Computed values

ordered Zr0.5Ti0.5O2(100) slab [I-4m2], slab thickness = 5.8 Å
functional: HSEsol
computed band gap: 4.2 eV
measured: bulk Zr0.5Ti0.5O2 (alloy, Pbcn): band gap 3.65 eV (diffuse reflectance at room temperature)

ordered Sb2S1.5Se1.5 [P21/m]
functional: r²SCAN+D3(BJ)
mean distance from Se to its nearest neighbour: 2.646 Å

rock-salt AgCl [Fm-3m], Zn substituting for Ag, 1 in 16
functional: LDA
remark: doubtful
substitution energy: 0.0 eV

BaSn3(0001) slab [P63/mmc], slab thickness = 8.1 Å
functional: GGA-PBEsol
mean distance to the nearest neighbour: 3.179 Å
distance between the film's outermost nuclei: 5.174 Å
shortest distance between two atoms: 3.039 Å

ordered In0.4Ga0.6P0.2As0.8(100) slab [I-4m2], slab thickness = 6.1 Å
functional: PBE+D3(BJ)
remark: doubtful: it includes the strain energy of another functional's geometry
surface energy: 0.8 J/m²

BaSrHf2O6 [Cmcm]
functional: r²SCAN
volume: 14 Å³ per atom

Ag (elemental silver) [Fm-3m], (110) facet, slab thickness = 4.2 Å
functional: LDA
work function: 4.8 eV
measured: work function 4.52 eV (single crystal, (110) face, photoelectric)

LaIrP(110) slab [I41md], slab thickness = 8.7 Å
functional: GGA-PBEsol
surface energy: 1.2 J/m²